DFT results

1. Al₂O₆SnZn in P-3m1, biaxially strained by +1% in the (0001) plane: PBE+D3(BJ) strain normal to the (0001) plane -1.835 %
2. AuBi₂NiSn₆ in C2, biaxially strained by -0.75% in the (010) plane: DFT-PBE density of states within about 0.2 eV of the Fermi level 0.456 states/eV per atom
3. mercury(II) sulfide in P6₃mc, (0001) in-plane biaxial strain of +2.25%, no out-of-plane cell relaxation: Stillinger-Weber (force field) energy relative to the unstrained cell 11.99 meV/atom, mean in-plane stress, positive in tension 3.267 GPa
4. GeSi in P-6m2, biaxially strained by -1.6% in the (0001) plane: MACE-MPA-0 (machine-learned potential) energy relative to the unstrained cell 6.646 meV/atom, mean in-plane stress, positive in tension -3.131 GPa
5. AlGaIn₄N₆ in Cm: PET-MAD-S 1.6 (machine-learned potential) shear modulus (Hill average) 73.18 GPa, Young's modulus (Hill average) 189.8 GPa, Poisson's ratio (Hill average) 0.297, Vickers hardness (empirical estimate) 11.05 GPa, longitudinal speed of sound in a polycrystal 6.296 km/s, transverse speed of sound in a polycrystal 3.385 km/s
6. CdLi₂Pb in Fm-3m: DFT-PBEsol lowest optical phonon at the zone centre (negative if imaginary) 73.57 cm⁻¹
7. BaO₃Y in Imma: DFT-PBE volume 17.1 Å³ per atom
8. HgN₂Sn in P-6m2: DFT (LDA) computed band gap 0.00 eV
9. BeSnAs2 in R3m: PET-MAD-S 1.6 (machine-learned potential) volume 22.5 Å³ per atom
10. Sn5MgO6 in P4mm, +1.5% biaxial strain in the (001) plane: HSE06@PBE computed smallest direct gap 2.063 eV
11. AsCoMn in Pnma: DFT-PBE net magnetic moment 1.04 μB per atom
12. S₄TiV, nanosheet: HSEsol computed band gap 0.00 eV
13. Al₂GaNiY in Pnma: DFT-PBE volume 17.5 Å³ per atom
14. Fe₂HfO₆Ti in R3, under 1.5 GPa pressure: DFT (LDA) volume 9.4 Å³ per atom
15. Ca₂SSe₅Zr₂ in Amm2: SevenNet-l3i5 (machine-learned potential) formation energy -1.36 eV per atom
16. Au₂InPdSn₄ in P2/m, biaxially strained by -0.75% in the (001) plane: DFT-PBEsol density of states within about 0.2 eV of the Fermi level 0.414 states/eV per atom, energy relative to the unstrained cell 0.533 meV/atom, mean in-plane stress, positive in tension -0.570 GPa
17. AlMnNi₆ in P4/mmm: DFT-PBE net magnetic moment 0.67 μB per atom [measured: Mn0.5Al0.5Ni3 (alloy, Pm-3m): saturation moment per atom 0.465 μB (Spontaneous magnetisation extrapolated to 0 K)]
18. PdPtSi₂ in Pmc2₁: DFT (LDA) (remark: doubtful: it includes the strain energy of another functional's geometry) energy relative to the P21/m order 11.21 meV/atom
19. antiperovskite InLa₃N: DFT-PBEsol density of states within about 0.2 eV of the Fermi level 0.521 states/eV per atom
20. LaNaO₆Zr₂ in Amm2: MACE-MPA-0 (machine-learned potential) (remark: without LO-TO splitting) highest zone-center phonon frequency 775 cm⁻¹
21. Sr3FeWO7 in I4mm, +3.6% shear strain between [001] and [110]: DFT-PBE computed band gap 0.00 eV
22. FeMnPt₂ in P4/mmm: DFT-PBE (remark: not the ground state) volume 14.5 Å³ per atom
23. Hf₅S₂Se₈ in P-3m1, (0001) in-plane biaxial strain of +3%, no out-of-plane cell relaxation: PBE+D3(BJ) mean distance to the nearest neighbour 2.657 Å, shortest distance from S to its first shell of neighbours 2.568 Å, longest distance from S to its first shell of neighbours 2.568 Å
24. Sr3CaSe4 in Cmmm, -1.6% biaxial strain in the (001) plane: r²SCANh computed band gap 3.10 eV